- AlSc2 in P63/mmc, (11-20) surface plane, 7.3 Å thick: DFT (LDA) (remark: doubtful: it includes the strain energy of another functional's geometry) surface energy 1.49 J/m²
- BiSb in R3m, (11-20) surface plane, 6.7 Å thick: DFT-PBEsol mean distance to the nearest neighbour 2.856 Å, distance between the film's outermost nuclei 4.209 Å, shortest distance between two atoms 2.758 Å
- α2-GaTi3, (0001) surface plane, 6.9 Å thick: DFT-PBEsol work function 4.16 eV
- TiGeO4 in Cmmm, (010) surface plane, 9.8 Å thick: DFT-PBE ionization energy 7.44 eV
- CoNiB2 in Pmn21: PET-OMat-S (machine-learned potential) (remark: without LO-TO splitting) highest zone-center phonon 723 cm⁻¹
- ordered W0.5Mo0.5 in Cmmm, (010) surface plane, 9.0 Å thick: DFT-PBE density of states within about 0.2 eV of the Fermi level 0.902 states/eV per atom
- Ti2ZrNbSi8 in Cm: SevenNet-l3i5 (machine-learned potential) formation energy -0.58 eV per atom
- In4GaAs4Sb in Cm, neutral As-on-In antisite (site 2 of 4), 30-atom cell: DFT-PBEsol mean outward shift of the defect site's first shell of neighbours -0.027 Å, largest shift of a host atom 0.048 Å
- zinc-blende Si0.5Ge0.5: DFT-PBEsol volume 21.4 Å³ per atom
- PbZr3Hf2 in P-6m2, Ti substituting for Zr (TiZr) (next to 6 Hf and 6 Zr), 16.7% Ti substitution: SCAN density of states within about 0.4 eV of the Fermi level 0.845 states/eV per atom
- Ag4B3C in P-6m2: LAK density of states within about 0.4 eV of the Fermi level 0.216 states/eV per atom
- Zr2CO in P4/mmm, (110) surface plane, 4.6 Å thick: DFT-PBEsol density of states within about 0.2 eV of the Fermi level 0.472 states/eV per atom
- BiSb3Se4Te2 in Pm, sheet, 2 monolayers: PBE+D3(BJ) electron effective mass 0.10 electron masses
- MoTiN2 in P-6m2, (11-20) surface plane, 5.7 Å thick: DFT-PBE work function 3.67 eV
- LaCeTeI2 in R3m, sheet, layer number N = 1: PBE+D3(BJ) cleavage energy 0.26 J/m²
- PtSnSSe3 in P3m1, Bi substituting for S (BiS), on 1 of 4 sublattice sites: vdW-DF-C09 (remark: doubtful: it includes the strain energy of another functional's geometry) substitution energy 1.47 eV
- ZnCd5S5Se in P2, Cl substituting for S (ClS) (site 2 of 3), on 1 of 10 sublattice sites: PBE+D3(BJ) (remark: doubtful: it includes the strain energy of another functional's geometry) substitution energy 0.66 eV
- AuCu3-type Pd3La, neutral Pd interstitial (Pd_i), Pd-rich case, periodic cell with 32 atoms: PET-OMat-S (machine-learned potential) formation energy 0.11 eV
- BiNaS2 in R-3m: DFT-PBEsol lattice constant a 4.013 Å, lattice constant c 20.16 Å, density 5.246 g/cm³, mean distance to the nearest neighbour 2.841 Å, shortest distance between two atoms 2.819 Å
- Zn17Lu2 in R-3m, Al substituting for Zn (AlZn) (10-fold site), on 1 of 34 sublattice sites: DFT-r2SCAN (remark: doubtful: it includes the strain energy of another functional's geometry) substitution energy 0.06 eV
- W3GeSi5 in Cm, neutral vacancy on the Si sublattice (VSi) (site 3 of 5), 27-atom simulation cell: DFT-PBE density of states within about 0.4 eV of the Fermi level 0.328 states/eV per atom
- CuAu-ordered GaAs0.5P0.5: PBEsol+D3 calculated band gap 1.08 eV; vs experiment: GaAs0.5P0.5 (alloy, F-43m): band gap 2.0 eV (300 K)
- ordered InTe0.25S0.25Se0.5 in Cm: PET-OMat-S+D3(BJ) (machine-learned potential) volume 30.1 Å³ per atom
- zinc-blende InP in F-43m, (110) surface plane, 10.3 Å thick: DFT (LDA) calculated smallest direct gap 1.053 eV; vs experiment: bulk InP (F-43m): band gap 1.35 eV (300 K)